DFT results

r2SCAN+rVV10 predicts that KZn(BH4)3 [R3] has a V/N of 10.8 Å³ per atom. In the lab, it shows a volume of 10.85 Å³/atom (100 K, diffraction). r2SCAN meta-GGA gives Lu3Y2Ge3 [Amm2] a V/N of 23.7 Å³ per atom. DFT (PBEsol) predicts that TlAg4Te3 [P4/mmm] has a V/N of 25.4 Å³ per atom. r2SCAN+rVV10 gives In2Sn17 [P-1] a V/N of 26.9 Å³ per atom.